Computed values

In the lab, Cs2TeCl6 (Fm-3m) shows a volume of 31.65 Å³/atom (diffraction). At the r2SCAN level, vacancy-ordered double perovskite cesium tellurium chloride [Fm-3m] shows a volume per atom of 32.7 Å3/atom. At the r2SCAN level, IrCu2 [I4/mmm] shows a volume per atom of 12.5 Å3/atom. According to PBEsol, ZrPd2 [I4/mmm] has a volume per atom of 16.7 Å3/atom. In experiments on In (I4/mmm), the volume is 26.02 Å³/atom (diffraction). At the WC level, face-centered tetragonal indium shows a volume per atom of 26.2 Å3/atom. When BaCu2Se2 (I4/mmm) is measured, the volume is 21.52 Å³/atom (diffraction). According to MACE-MPA-0 (machine-learned potential), BaCu2Se2 [I4/mmm] has a volume per atom of 22.4 Å3/atom. In the lab, unstrained ZnO (P63mc) shows a volume of 11.80 Å³/atom (diffraction). At the optB88-vdW level, B3 zinc oxide (under biaxial strain of +1.5% in the (001) plane) shows a volume per atom of 12.3 Å3/atom. At the PBEsol level, CdZnSSe [P3m1] shows a volume per atom of 23.6 Å3/atom. As measured, TaRh3 (Pm-3m) has a volume of 14.38 Å³/atom (diffraction). According to LDA, L12 TaRh3 has a volume per atom of 14.0 Å3/atom. In the lab, SiC (F-43m) shows a volume of 10.35 Å³/atom (diffraction). According to PBEsol, 3C-SiC [F-43m] has a volume per atom of 10.3 Å3/atom. According to PBEsol, BeZnS2 [P-4m2] has a volume per atom of 16.6 Å3/atom. At the LDA level, AlBN2 [Cm] shows a volume per atom of 8.8 Å3/atom. Experimentally, TiC (Fm-3m) at ambient pressure has a volume of 10.13 Å³/atom (diffraction). At the LDA level, rock-salt titanium carbide [Fm-3m] (pressure: 3 GPa) shows a volume per atom of 9.5 Å3/atom. Experimentally, LiF (Fm-3m) at ambient pressure has a volume of 8.17 Å³/atom (diffraction). According to PBE+D3, LiF (lithium fluoride) (pressure: 1.5 GPa) has a volume per atom of 7.9 Å3/atom. At the rev-vdW-DF2 level, TlYS2 [R-3m] shows a volume per atom of 25.9 Å3/atom. At the MACE-MPA-0 (machine-learned potential) level, NbMo3N4 [P-6m2] shows a volume per atom of 10.2 Å3/atom. Measurements on ScN (Fm-3m) find a volume of 11.46 Å³/atom (diffraction). According to PBEsol, rock-salt scandium nitride [Fm-3m] has a volume per atom of 11.1 Å3/atom. At the BLYP level, B2 cobalt aluminide [Pm-3m] shows a volume per atom of 11.9 Å3/atom. At the PBE level, KNa3I4 [Pm-3m] shows a volume per atom of 38.0 Å3/atom. Measurements on Pt (Fm-3m) find a volume of 15.09 Å³/atom (diffraction). At the MACE-MPA-0 (machine-learned potential) level, Pt (platinum) shows a volume per atom of 15.7 Å3/atom. Experiment gives LiBSiO4 (I-4) a volume of 9.29 Å³/atom (diffraction). According to PBEsol, LiBSiO4 [I-4] has a volume per atom of 9.5 Å3/atom. Experimentally, GaAs (F-43m) at ambient pressure has a volume of 22.59 Å³/atom (diffraction). At the Tersoff (force field) level, zinc-blende GaAs [F-43m] (at 2 GPa) shows a volume per atom of 22.0 Å3/atom. When unstrained Cu (Fm-3m) is measured, the volume is 11.58 Å³/atom (diffraction). According to PBEsol, Cu (copper) (under biaxial strain of -0.8% in the (001) plane) has a volume per atom of 11.3 Å3/atom. Experimentally, Si2N2O (Cmc21) at ambient pressure has a volume of 11.76 Å³/atom (diffraction). At the PBEsol level, Si2N2O (disilicon dinitride oxide) [Cmc21] (pressure: 12 GPa) shows a volume per atom of 10.7 Å3/atom. At the PET-OMAD-S+D3(BJ) (machine-learned potential) level, GaAlSb2 [P-4m2] (pressure: 2 GPa) shows a volume per atom of 26.9 Å3/atom. As measured, ZrRu (Pm-3m) at ambient pressure has a volume of 17.16 Å³/atom (diffraction). According to r2SCAN, CsCl-type ZrRu (pressure: 4 GPa) has a volume per atom of 17.0 Å3/atom. According to PBE, Na3LiI4 [Pm-3m] has a volume per atom of 33.2 Å3/atom. Measurements on unstrained GaP (F-43m) find a volume of 20.24 Å³/atom (diffraction). According to MACE-MPA-0 (machine-learned potential), GaP (gallium phosphide) (under biaxial strain of -3% in the (111) plane) has a volume per atom of 20.0 Å3/atom. Experiment gives K4BeP2 (R-3m) a volume of 32.36 Å³/atom (diffraction). According to PET-OMAD-S (machine-learned potential), K4BeP2 [R-3m] has a volume per atom of 31.3 Å3/atom. Experimentally, unstrained Sn (Fd-3m) has a volume of 34.19 Å³/atom (diffraction). At the AM05 level, diamond cubic tin (under uniaxial strain of -2.4% in the [110] direction) shows a volume per atom of 34.9 Å3/atom. At the PBEsol level, CdZn [Fd-3m] shows a volume per atom of 18.0 Å3/atom. According to SevenNet-l3i5 (machine-learned potential), AgAl3 [I4/mmm] has a volume per atom of 17.1 Å3/atom. In the lab, TiO (Fm-3m) shows a volume of 9.11 Å³/atom (diffraction). According to PET-OMAD-S (machine-learned potential), TiO (titanium monoxide) [P63/mmc] has a volume per atom of 9.3 Å3/atom.